Computed values

Co3Au [Pm-3m] | DFT-PBE | magnetization M 1.29 μB/atom
Ba2LaRuO6 [R-3], at 5 GPa | PBE0@PBE | magnetization M 0.30 μB/atom
In2NiF4 [I4/mmm] | r2SCAN+rVV10 (remark: not the ground state) | magnetization M 0.29 μB/atom
MnNiCl4, 2D form | DFT-PBE | magnetization M 1.17 μB/atom
RbFe4SbO7 [P63mc] | DFT-r2SCAN | magnetization M 0.00 μB/atom
rhombohedral BiFeO3 [R3c], -4.5% biaxial strain in the (0001) plane, other dimensions held | SCAN (remark: not the ground state) | magnetization M 0.91 μB/atom; vs experiment: BiFeO3 (perovskite): saturation moment per atom = 0.01 μB (in a saturating field, 5 K, weak ferromagnetism of canted antiferromagnet, epitaxial film, SQUID magnetometry)
B2 CoFe [Pm-3m] | DFT (LDA) | magnetization M 2.21 μB/atom; vs experiment: saturation moment per atom = 2.35 μB (CuZn type, 0 K, ordered state)
NiAs-type MnSe, (0001) plane strained biaxially by +3% | PBE+U | magnetization M 0.00 μB/atom
VAlO3 [R32], (0001) plane strained biaxially by +0.5% | AM05 | magnetization M 0.40 μB/atom
Co4NiPtCu2 [P2/m] | DFT-PBEsol | magnetization M 0.94 μB/atom
FeCoPdMn [Pmmm] | revPBE | magnetization M 1.61 μB/atom
PdFe [Pm-3m] | DFT-PBE (remark: not the ground state) | magnetization M 1.72 μB/atom; vs experiment: Fe0.5Pd0.5 (alloy, Fm-3m): saturation moment per atom = 1.586 μB
Fe3Co4PtNi4 [Pmm2] | DFT-PBEsol | magnetization M 1.43 μB/atom
K3CoGe2O7 [C2/c] | DFT-r2SCAN | magnetization M 0.31 μB/atom
Ti3VO8 [P-4m2], uniaxial strain ε = +3% along [001] | DFT-PBE | magnetization M 0.08 μB/atom
Sc2RuBiO6 [R3] | DFT-PBE | magnetization M 0.10 μB/atom